Computed values

* NbTaLi₂O₆ in R3̄, no. 148, uniaxial strain ε = +1.6% along [11̄00]: HSE06@PBE calculated band gap 4.69 eV
* WMoReS₉ in P3m1, no. 156: PBE E_f 0.06 eV/atom
* GeSi2O6 in C222: LAK calculated band gap 4.88 eV
* Hf₂ZrBa₃O₉ in P4/mmm, no. 123, uniaxial strain ε = +3% along [001]: LDA calculated min. direct gap 3.423 eV
* lanthanum vanadite (LaVO₃) in Pnma, no. 62, antiferromagnetic order between adjacent (001) planes: PBE calculated band gap 0.00 eV; vs experimental value: LaVO3 (perovskite, Pnma): optical gap = 1.0 eV (approximate value)
* bismuth telluride chloride (BiTeCl) in P6₃mc, no. 186, uniaxial strain ε = +1.5% along [0001]: rVV10 hole effective mass mh* harmonically averaged over directions 0.681 mₑ, strain energy per atom 0.485 meV per atom, uniaxial stress (+ tensile, − compressive) 0.302 GPa
* Al₂Ga₂P₃As in Amm2, no. 38, shear strain of +5.4% between the [001] and [010] directions: PBEsol (remark: doubtful) static dielectric constant ε0 12.2
* Hg2ZnCd3SSe5 in P3m1: PBE bulk modulus B 46 GPa
* O3-ScNaO₂ in R3̄m, no. 166: CHGNet 0.3.0 (machine-learned potential) volume 11.9 Å³ per atom; vs experimental value: volume = 11.77 Å³/atom (diffraction)
* tetragonal CsAuBr3 perovskite in I4/mmm: PBE lowest zone-center optical phonon frequency (negative if imaginary) 24.34 1/cm
* TiTaCN in R3m, no. 160: AM05 volume 10.2 Å³ per atom
* NbP in I41md: r2SCAN lowest zone-center optical phonon frequency (negative if imaginary) 181.1 1/cm
* InGe in I-4m2: r2SCAN volume 22.6 Å³ per atom
* SrBaHf2O6 in P4/mmm: PBE volume 14.5 Å³ per atom
* zincblende gallium(III) nitride in F4̄3m, no. 216, (110)-plane biaxial strain: -1.2%: GFN1-xTB (tight binding) volume 12.7 Å³ per atom; vs experimental value: unstrained GaN (P63mc): volume = 11.52 Å³/atom (diffraction)
* MoCo in R3̄m, no. 166: PBEsol (remark: not the ground state) volume 12.8 Å³ per atom